Calculated properties

According to DFT-HSE06, α-samarium metaborate has a crystal density of 4.65 g/cc and an energy above the lowest-energy combination of other phases of 27 meV/atom.
According to DFT-PBEsol, AcPd2Ge2 in I4/mmm, no. 139 has a V/N of 19.9 A^3/atom.
According to DFT-r2SCAN, Ca2Al2Sn2O9 in Pbcn has a bulk modulus K of 133 GPa.
At the DFT-r2SCAN level, the (11-20) facet of LaAu2Zn3 in P6/mmm, no. 191 shows an E_vac − EF of 3.84 eV.
At the DFT-r2SCAN level, Hf2AlSi2 in Immm, no. 71 shows a modulus of rigidity of 88 GPa and a modulus of elasticity of 220 GPa.
According to DFT-r2SCAN, Ba2AmHfO6 in P4/mmm, no. 123 has a V/N of 15.8 A^3/atom.
At the DFT-r2SCAN level, Y5Si3H in P6_3/mcm, no. 193 shows a modulus of rigidity of 61 GPa and a modulus of elasticity of 146 GPa.
At the Boltzmann equation in r2SCAN, with Sc's mass set to 175 level, strontium scandate in Cmcm, no. 63 (temperature: 300, mass of: Sc, mass: 175.0) shows a coherence fraction κC/(κP + κC) at room temperature from r2SCAN BTE calculations with one element's mass modified of 4.08 %, a four-phonon contribution to the total scattering rate of heat-carrying phonons at room temperature with one element's mass modified (BTE, r2SCAN) of 8.0 %, a phonon mean free path at 50% cumulative lattice thermal conductivity at room temperature (BTE, r2SCAN, one element's mass changed) of 24.1 nm, a lattice thermal conductivity along the a axis at room temperature from the Boltzmann transport equation in r2SCAN with the atomic mass of one element changed of 10.24 W/(m K), a b-direction κph at room temperature from the Peierls–Boltzmann equation at the r²SCAN level, with one element assigned a different atomic mass of 6.78 W/(m K) and a κph ∥ c (300 K, phonon BTE, DFT-r2SCAN, modified mass for one element) of 6.37 W/(m K).
At the G0W0 with spin-orbit coupling level, Sr2SiS4 in P2_1/m, no. 11 shows a theoretical band gap Eg of 4.88 eV. Experimentally, Sr2SiS4 (P21/m) has an optical gap of 4.35 eV (roughly, the onset of absorption, at an unstated temperature, by diffuse reflectance, on a powder).
According to DFT-r2SCAN, Li4IrO4 in I4/m, no. 87 has a crystal density of 5.03 g/cc, an energy above the lowest-energy combination of other phases of 24 meV/atom and a cohesive energy Ec of 4.44 eV per atom.
At the anisotropic Eliashberg theory in r2SCAN level, Tb2Mg3Ni2 in Cmmm, no. 65 shows an anisotropic Eliashberg Tc (r2SCAN, with any spin-orbit correction) of 0.4 K.
At the G0W0 from r2SCAN level, BaPt in P6_3/mmc, no. 194 shows an inelastic lifetime τ of 2 eV electrons in the G0W0 approximation of 4.2 fs, a single-shot GW inelastic MFP of excited electrons at 2 eV of 1.53 nm, a single-shot GW inelastic MFP of excited electrons at 5 eV of 0.8 nm, a G0W0 quasiparticle lifetime of holes 2 eV below the Fermi level of 8.6 fs and a hot-hole inelastic mean free path λh at 2 eV from one-shot GW of 3.5 nm.
At the DFT-HSE06 level, 1T-tin diselenide shows a theoretical band gap Eg of 1.30 eV. Experiment gives it a band gap of 0.97 eV (CdI2 type, single crystal, 300 K, indirect, forbidden transitions, optical absorption edge).
According to r2SCAN+rVV10, BaSrSm4O8 in Pmc2_1, no. 26 (remark: 4f moments left out) has a net spin moment of 0.00 Bohr magnetons per atom.
According to DFT-r2SCAN, Fe13Si3 in Pm-3m, no. 221 has a V/N of 11.3 A^3/atom.
According to DFT-r2SCAN, Ti2MoIn in P4/mmm, no. 123 has a formation energy per atom of -0.29 eV per atom.
According to Boltzmann equation in r2SCAN+rVV10, MgCdS2 in Pmn21 has a fraction of the phonon thermal conductivity carried by interband tunneling at room temperature (r2SCAN BTE) of 1.00 %, a ratio of κL in the most conductive direction to that in the least conductive at room temperature (Boltzmann transport, r²SCAN) of 1.52, a lowest principal lattice thermal conductivity at room temperature from the phonon Boltzmann equation with r2SCAN force constants of 6.41 W/(m K), a mean fractional phonon linewidth at room temperature from r²SCAN Boltzmann transport calculations of 1.10 % and an isotropically averaged lattice contribution to the thermal conductivity at room temperature (vdW-corrected r2SCAN) of 7.9 W/(m K).
According to DFT-PBEsol, LaMgBi2 in P4/nmm, no. 129 has a crystal density of 8.33 g/cc, an energy above the lowest-energy combination of other phases of 10 meV/atom and a density of states at the Fermi energy of 0.64 per eV per atom.
According to Boltzmann equation in r2SCAN+U, spinel MnFe2O4 in Fd-3m has a coherence fraction κC/κL at room temperature (r2SCAN+U, BTE) of 3.04 % and a mean fractional linewidth ⟨Γ/ω⟩ at room temperature from the r2SCAN+U phonon Boltzmann equation of 1.94 %.
According to DFT-HSE06, Ga2AlN3 in Cmc21 has a maximum phonon frequency ω_max at Γ (HSE06, no NAC) of 724 cm⁻¹, a HSE06 IIR of the most intense line of 1657 km/mol per formula unit, a HSE06 total integrated infrared absorption intensity per unit volume of 86.58 km/mol per Å³ and a strongest IR line intensity normalized to the sum of all IR intensities, calculated with HSE06 of 29 %.
At the r2SCAN+U level, γ-Fe2WO6 shows a crystal density of 6.69 g/cc and an energy above the lowest-energy combination of other phases of 13 meV/atom.
At the DFT-r2SCAN level, Ti2NbSnN in Cmcm shows an intrinsic resistivity at 300 K of 50.5 micro-ohm cm.
According to phonons at Γ and the response to a field (r2SCAN+rVV10), chalcopyrite silver aluminum telluride has an AMSET input static dielectric constant ε0 of 9.4 and an effective polar optical phonon energy of 29 meV.
At the DFT-r2SCAN level, CaAl2SiN4 in I-42m, no. 121 shows a crystal density of 3.32 g/cc, an energy above the lowest-energy combination of other phases of 174 meV/atom and a cohesive energy Ec of 5.51 eV per atom.